DFT results

According to DFT (LDA), Pd₃Sn (No. 187) (+2.4% biaxial strain in the (0001) plane, other dimensions held) has a Fermi-surface average of v_F of 3.829 10⁵ m/s, a strain-induced change in total energy of 15.41 meV per atom and an average in-plane stress (tensile positive) of 6.055 GPa. According to GFN1-xTB (tight binding), GeSi4C5 (R3m) has a single-crystal elastic constant C13 of 84.06 GPa, a single-crystal elastic constant C33 of 422.6 GPa and a single-crystal elastic constant C44 of 116.0 GPa. At the DFT-PBE level, MgSc₂HfO₆ (No. 44) shows a theoretical E_g of 3.02 eV. According to DFT-PBE, Ta2O5 (Cmmm) (+3% biaxial strain in the (001) plane) has a reciprocal of the direction-averaged inverse hole effective mass of 2.294 m_0, a strain-induced change in total energy of 39.18 meV per atom and an average in-plane stress (tensile positive) of 14.02 GPa. According to rVV10, SnGeSeTe (No. 160) has a cell volume per atom of 29.3 Å3/atom. According to DFT-PBE, Ta5NbV2C8 (P2/m) (+1% uniaxial strain along [100]) has a density of states N(E) averaged over approximately E_F ± 0.4 eV of 0.396 states/eV per atom, a strain-induced change in total energy of 1.661 meV per atom and a longitudinal stress in uniaxial tension (+) or compression (−) of 5.036 GPa. According to DFT-PBE, GaAlSe₃ (No. 167) (remark: doubtful: it includes the strain energy of another functional's geometry) has a ΔH_f of -0.50 eV atom⁻¹. According to DFT-PBEsol, LaGa₂ (No. 191) (-0.75% biaxial strain in the (0001) plane) has a cell volume per atom of 23.0 Å3/atom. Experimentally, unstrained LaGa2 (P6/mmm) has a volume of 23.71 Å³/atom (diffraction).